{"formula": "trigonal MgMn8Ta3", "sg": "P3m1, no. 156", "xc": "DFT-PBEsol", "ΔE_f [eV atom⁻¹]": -0.2}
{"formula": "CdHg3ZnSe5", "sg": "Imm2", "xc": "DFT-HSE06", "theoretical smallest direct gap [eV]": 0.532}
{"formula": "monoclinic C3H4I2O2", "sg": "P21/c, no. 14", "xc": "r2SCAN+D3(BJ)", "hole eff. mass (directional harmonic avg.) [mₑ]": 2.222}
{"formula": "tetragonal Al2Nb3", "sg": "P4/mbm, no. 127", "xc": "DFT-r2SCAN", "mean atomic volume [Å³/atom]": 17}
{"formula": "gray As", "sg": "R-3m", "case": "-2% uniaxial strain along [1-100]", "xc": "r2SCAN+D3(BJ)", "mean atomic volume [Å³/atom]": 22, "expt.": "unstrained As (R-3m): volume = 21.33 Å³/atom (78 K, diffraction)"}
{"formula": "cubic RhPbNaH6", "sg": "F-43m, no. 216", "xc": "AM05", "mean atomic volume [Å³/atom]": 11}
{"formula": "tetragonal Pt2CoSc3", "sg": "P4/mmm, no. 123", "xc": "MACE-MPA-0 (machine-learned potential)", "bulk modulus B [GPa]": 132}
{"formula": "orthorhombic SnAlZnSc", "sg": "Pmmm, no. 47", "xc": "DFT-HSE06", "remark": "without LO-TO splitting", "highest optical phonon frequency at Γ [cm⁻¹]": 288}
{"formula": "trigonal Al3PtNi2", "sg": "P3m1, no. 156", "case": "biaxially strained by -0.5% in the (10-10) plane", "xc": "DFT-PBEsol", "theoretical band gap [eV]": 0.0}
{"formula": "cubic SnFeRuZr", "sg": "F-43m, no. 216", "xc": "SevenNet-0 (machine-learned potential)", "remark": "without LO-TO splitting", "highest optical phonon frequency at Γ [cm⁻¹]": 181}
{"formula": "Pb4Sn3Se2Te5", "sg": "R3m", "xc": "DFT-r2SCAN", "remark": "doubtful: the cell may not be fully relaxed", "theoretical smallest direct gap [eV]": 0.520}
{"formula": "tetragonal GaCa2AgTe4", "sg": "I-42m, no. 121", "xc": "DFT-HSE06", "theoretical band gap [eV]": 2.1}
{"formula": "Pt5PdTe12", "sg": "C2/m", "xc": "PET-MAD-S 1.6 (machine-learned potential)", "remark": "doubtful: it includes the strain energy of another functional's geometry", "ΔE_f [eV atom⁻¹]": -0.4}
{"formula": "tetragonal F", "sg": "I4/mmm, no. 139", "xc": "DFT-HSE06", "average DOS within approximately ±0.2 eV of the Fermi level [states/eV per atom]": 0.414, "mean Fermi speed [10⁵ m/s]": 8.987}
{"formula": "orthorhombic InV3N", "sg": "Cmcm, no. 63", "xc": "BEEF-vdW", "average DOS within approximately ±0.2 eV of the Fermi level [states/eV per atom]": 0.842}
{"formula": "tetragonal Al2Pt2TaGe", "sg": "I4/mmm, no. 139", "xc": "DFT-PBEsol", "average DOS within approximately ±0.4 eV of the Fermi level [states/eV per atom]": 0.417}
{"formula": "hexagonal VNb3O6", "sg": "P6322, no. 182", "xc": "MACE-MPA-0 (machine-learned potential)", "Voigt–Reuss–Hill shear modulus [GPa]": 89.98, "VRH-averaged elastic modulus E [GPa]": 224.5, "stiffness matrix element C11 [GPa]": 378.6, "stiffness matrix element C12 [GPa]": 156.2, "stiffness matrix element C13 [GPa]": 36.20, "stiffness matrix element C33 [GPa]": 215.6}
{"formula": "monoclinic Al3AsSeS2", "sg": "Cm, no. 8", "xc": "r2SCAN+rVV10", "average DOS within approximately ±0.2 eV of the Fermi level [states/eV per atom]": 0.381}
{"formula": "tetragonal Al2Ni5Cu", "sg": "I4/mmm, no. 139", "xc": "HSEsol", "average DOS within approximately ±0.2 eV of the Fermi level [states/eV per atom]": 0.445}
{"formula": "Ti8Co7Ir", "sg": "I4/mmm", "case": "at 16 GPa", "xc": "DFT-PBEsol", "theoretical band gap [eV]": 0.0}
{"formula": "WC", "sg": "P4/nmm", "xc": "DFT-r2SCAN", "mean atomic volume [Å³/atom]": 10, "expt.": "WC (P-6m2): volume = 10.32 Å³/atom (diffraction)"}
{"formula": "orthorhombic Ge2HfSiO8", "sg": "Pmmm, no. 47", "xc": "MACE-MPA-0+D3(BJ) (machine-learned potential)", "ΔE_f [eV atom⁻¹]": -2.5}
{"formula": "trigonal SnMgBr6", "sg": "P312, no. 149", "xc": "DFT-r2SCAN", "mean atomic volume [Å³/atom]": 28}
{"formula": "rhombohedral LaClAt2", "sg": "R3m, no. 160", "xc": "HSE06+D3", "theoretical band gap [eV]": 2.9}